Relaxed structures from a DFT study of InGaZnO4 (R3m) with W on 25% of the In sites (3.1×10²¹ cm⁻³); crystal with Ga and Zn in separate layers, periodic array of neutral dopants, at the undoped r2SCAN lattice

They can include metastable forms, forms that only their symmetry keeps from distorting, and reference structures, such as a clean host or a free molecule. Many lattices were held, and may come from another functional.

A doped cell (Ga4In3WZn4O16), relaxed in r2SCAN on the undoped crystal's lattice:
{"group": "R3m", "cell": {"a": 6.621, "c": 25.765}, "sites": [["Ga", "3a", 0, 0, 0.5669], ["Ga", "9b", 0.0016, 0.5008, 0.5699], ["In", "9b", 0.0015, 0.5007, 0.785], ["O", "3a", 0, 0, 0.0774], ["O", "3a", 0, 0, 0.4913], ["O", "3a", 0, 0, 0.6428], ["O", "3a", 0, 0, 0.9079], ["O", "9b", 0.0045, 0.5022, 0.8993], ["O", "9b", 0.0296, 0.5148, 0.4916], ["O", "9b", 0.1694, 0.3389, 0.9801], ["O", "9b", 0.1796, 0.3591, 0.4113], ["W", "3a", 0, 0, 0.7841], ["Zn", "3a", 0, 0, 0.0003], ["Zn", "9b", 0.1688, 0.3376, 0.3342]]}
